{"formula": "rhombohedral LaLiS₂", "sg": "#166", "xc": "HSE06", "calculated minimum direct band gap [eV]": 3.667}
{"formula": "tetragonal hafnium(IV) oxide", "case": "+3.6% shear strain between [001] and [110]", "xc": "r²SCAN", "calculated minimum direct band gap [eV]": 5.367, "expt.": "unstrained HfO2 (phase not stated): smallest direct gap = 5.9 eV"}
{"formula": "CsYHgBr6", "sg": "P312", "case": "at 1 GPa", "xc": "WC", "calculated minimum direct band gap [eV]": 2.001}
{"formula": "wurtzite beryllium telluride", "sg": "#186", "case": "-0.75% biaxial strain in the (11-20) plane", "xc": "GW (G0W0@r²SCAN)", "calculated minimum direct band gap [eV]": 3.880, "expt.": "unstrained BeTe (F-43m): smallest direct gap = 4.2 eV"}
{"formula": "rhombohedral ordered Ge₀.₂₅Si₀.₇₅", "sg": "#160", "case": "-1.6% biaxial strain in the (0001) plane", "xc": "GLLB-SC", "calculated minimum direct band gap [eV]": 1.798}
{"formula": "calcium titanate-type magnesium aluminium oxide", "xc": "r²SCAN+D3(BJ)-ATM", "calculated minimum direct band gap [eV]": 6.248}
{"formula": "Rb2AuCl", "sg": "Cmcm", "case": "+2.4% uniaxial strain along [010]", "xc": "MS2", "calculated minimum direct band gap [eV]": 0.530}
{"formula": "monoclinic I₂Br", "sg": "#5", "case": "+1% uniaxial strain along [010]", "xc": "HSE06+D3", "remark": "doubtful: it relaxed to a cell whose proportions differ from the given one's by over 8%", "calculated minimum direct band gap [eV]": 2.564, "ΔE vs. the undeformed cell [meV per atom]": -0.005, "uniaxial stress σ (positive in tension) [GPa]": 0.022}
{"formula": "tetragonal Zn₂La₂PSbO₂", "sg": "#99", "xc": "PBEsol", "remark": "doubtful: the gap is so narrow that the bands may be crossed or inverted", "calculated minimum direct band gap [eV]": 0.029}
{"formula": "trigonal B₄N₂PAs", "sg": "#156", "case": "+0.75% shear strain between [11-20] and [0001]", "xc": "HSE03", "remark": "doubtful", "calculated minimum direct band gap [eV]": 0.408}
{"formula": "MgZnO2", "sg": "R3m", "case": "at 2.5 GPa", "xc": "HSE06", "calculated minimum direct band gap [eV]": 3.445, "expt.": "MgZnO2 (alloy, P63mc): band gap = 4.5 eV (film)"}
{"formula": "CaB2SiO6", "sg": "R-3", "case": "+2% biaxial strain in the (11-20) plane, other dimensions held", "xc": "r²SCAN", "calculated minimum direct band gap [eV]": 6.749}
{"formula": "monoclinic Cd₂MgSeTe₂", "sg": "#8", "case": "at 4 GPa", "xc": "evGW0@PBEsol", "calculated minimum direct band gap [eV]": 2.186}
{"formula": "rhombohedral ordered In₀.₆Al₀.₄P₀.₄As₀.₆", "sg": "#160", "case": "+1% biaxial strain in the (0001) plane, other dimensions held", "xc": "B3LYP", "calculated minimum direct band gap [eV]": 1.123, "ΔE vs. the undeformed cell [meV per atom]": 2.414, "mean biaxial stress (tension positive) [GPa]": 1.444}
{"formula": "ZrSe2Cl2", "sg": "P-1", "xc": "HISS+SOC", "calculated minimum direct band gap [eV]": 2.488}
{"formula": "tetragonal ordered Cd₀.₅Mg₀.₅O", "sg": "#123", "xc": "M05-2X", "calculated minimum direct band gap [eV]": 7.415}